Calculated properties

Calculations on rhombohedral Rh<sub>3</sub>NiK<sub>2</sub>F<sub>12</sub> (R-3m, No. 166) with HSE yield a highest Ni on-site moment magnitude within atom-centered spheres of 1.75 μB and a highest Rh on-site moment magnitude within atom-centered spheres of 0.25 μB.

With HSE, we obtain for CsBaVF6 (Imma) a highest V on-site moment magnitude within atom-centered spheres of 1.53 μB.

With HSE, we obtain for trigonal PtZnAsO<sub>6</sub> (P-31c, No. 163) a highest Pt on-site moment magnitude within atom-centered spheres of 0.22 μB and a highest O on-site moment magnitude within atom-centered spheres of 0.12 μB.

With HSE, we obtain for tetragonal NbTiCu<sub>6</sub>Se<sub>8</sub> (P-42m, No. 111) a highest Cu on-site moment magnitude within atom-centered spheres of 0.14 μB.

Calculations on Na2MnSi2O6 (Pnnm) with HSE yield a highest Mn on-site moment magnitude within atom-centered spheres of 4.29 μB.

With HSE, we obtain for monoclinic AgCu(NH<sub>3</sub>)<sub>4</sub>(SCN)<sub>3</sub> (C2/m, No. 12) a highest Cu on-site moment magnitude within atom-centered spheres of 0.71 μB.

Calculations on La2CoPtO6 (R-3) with HSE yield a highest Co on-site moment magnitude within atom-centered spheres of 2.58 μB. In the lab, La2CoPtO6 (monoclinic double perovskite, P21/c) shows an ordered moment of 2.8 μB (for Co, 12 K, neutron powder diffraction).

With HSE, we obtain for orthorhombic PtK<sub>2</sub>RbO<sub>2</sub> (Pnnm, No. 58) a highest Pt on-site moment magnitude within atom-centered spheres of 0.43 μB and a highest O on-site moment magnitude within atom-centered spheres of 0.20 μB.

With HSE, we obtain for trigonal VSnCdF<sub>6</sub> (P-31c, No. 163) a highest V on-site moment magnitude within atom-centered spheres of 2.29 μB.

Calculations on monoclinic MnSmTeO<sub>6</sub> (Cc, No. 9) with HSE (remark: 4f moments left out) yield a highest Mn on-site moment magnitude within atom-centered spheres of 3.34 μB.

With HSE, we obtain for monoclinic CoZn<sub>2</sub>F<sub>6</sub> (C2/c, No. 15) a highest Co on-site moment magnitude within atom-centered spheres of 2.62 μB.

With HSE, we obtain for trigonal MgAg<sub>2</sub>Rb<sub>3</sub>F<sub>9</sub> (P-3m1, No. 164) a highest Ag on-site moment magnitude within atom-centered spheres of 0.56 μB and a highest F on-site moment magnitude within atom-centered spheres of 0.17 μB.

Calculations on LaFe2PaO8 (I-4m2) with HSE yield a highest Fe on-site moment magnitude within atom-centered spheres of 3.82 μB and a highest O on-site moment magnitude within atom-centered spheres of 0.14 μB.

With HSE, we obtain for monoclinic RaVP<sub>2</sub>O<sub>8</sub> (C2/m, No. 12) a highest V on-site moment magnitude within atom-centered spheres of 0.79 μB.

Calculations on cubic PdTlFr<sub>2</sub>F<sub>6</sub> (Fm-3m, No. 225) with HSE yield a highest Pd on-site moment magnitude within atom-centered spheres of 0.62 μB and a highest F on-site moment magnitude within atom-centered spheres of 0.11 μB.

Calculations on orthorhombic YbPrS<sub>3</sub> (Cmcm, No. 63) with HSE (remark: 4f moments left out) yield a highest Yb on-site moment magnitude within atom-centered spheres of 0.97 μB.

Calculations on trigonal Re<sub>2</sub>CoO<sub>8</sub> (P-3m1, No. 164) with HSE yield a highest Co on-site moment magnitude within atom-centered spheres of 2.64 μB.

Calculations on FeGaCl5 (C2/c) with HSE yield a highest Fe on-site moment magnitude within atom-centered spheres of 3.57 μB.

Calculations on RaFeBr4 (I4122) with HSE yield a highest Fe on-site moment magnitude within atom-centered spheres of 3.55 μB.

With HSE, we obtain for monoclinic PbMnP<sub>2</sub>O<sub>8</sub> (C2/m, No. 12) a highest Mn on-site moment magnitude within atom-centered spheres of 2.56 μB.

With HSE, we obtain for monoclinic CrMgLa<sub>2</sub>O<sub>6</sub> (C2/m, No. 12) a highest Cr on-site moment magnitude within atom-centered spheres of 1.66 μB.

With HSE, we obtain for triclinic C<sub>22</sub>H<sub>24</sub>Cl<sub>4</sub>Cu<sub>2</sub>N<sub>6</sub>S<sub>2</sub> (P-1, No. 2) a highest Cu on-site moment magnitude within atom-centered spheres of 0.68 μB.

With HSE, we obtain for trigonal V<sub>2</sub>FeAg<sub>2</sub>KO<sub>8</sub> (P-3, No. 147) a highest Fe on-site moment magnitude within atom-centered spheres of 4.08 μB. Measurements on it find an ordered moment of 3 μB (for Fe, 1.5 K, neutron powder diffraction).

Calculations on monoclinic CrYF<sub>7</sub> (P2<sub>1</sub>/c, No. 14) with HSE yield a highest Cr on-site moment magnitude within atom-centered spheres of 1.63 μB.

With HSE, we obtain for tetragonal CoMgLiF<sub>6</sub> (P4<sub>2</sub>nm, No. 102) a highest Co on-site moment magnitude within atom-centered spheres of 3.21 μB and a highest F on-site moment magnitude within atom-centered spheres of 0.12 μB.

Calculations on orthorhombic OsMn<sub>2</sub>BiO<sub>8</sub> (Cmmm, No. 65) with HSE yield a highest Mn on-site moment magnitude within atom-centered spheres of 3.45 μB and a highest Os on-site moment magnitude within atom-centered spheres of 0.40 μB.

Calculations on filled skutterudite Fe<sub>4</sub>SrP<sub>12</sub> with HSE yield a highest Fe on-site moment magnitude within atom-centered spheres of 0.66 μB.

With HSE, we obtain for monoclinic Co<sub>7</sub>Sb<sub>2</sub>O<sub>12</sub> (C2, No. 5) a highest Co on-site moment magnitude within atom-centered spheres of 2.60 μB and a highest O on-site moment magnitude within atom-centered spheres of 0.11 μB.

Calculations on rhombohedral FeY<sub>7</sub>I<sub>12</sub> (R-3, No. 148) with HSE yield a highest Fe on-site moment magnitude within atom-centered spheres of 1.64 μB and a highest Y on-site moment magnitude within atom-centered spheres of 0.14 μB.

Calculations on monoclinic CoZnGe<sub>2</sub>O<sub>6</sub> (P2<sub>1</sub>/c, No. 14) with HSE yield a highest Co on-site moment magnitude within atom-centered spheres of 2.64 μB.

Calculations on VOF (Pnma) with HSE yield a highest V on-site moment magnitude within atom-centered spheres of 1.60 μB.

With HSE, we obtain for knorringite (Cr<sub>2</sub>Mg<sub>3</sub>Si<sub>3</sub>O<sub>12</sub>) a highest Cr on-site moment magnitude within atom-centered spheres of 2.45 μB.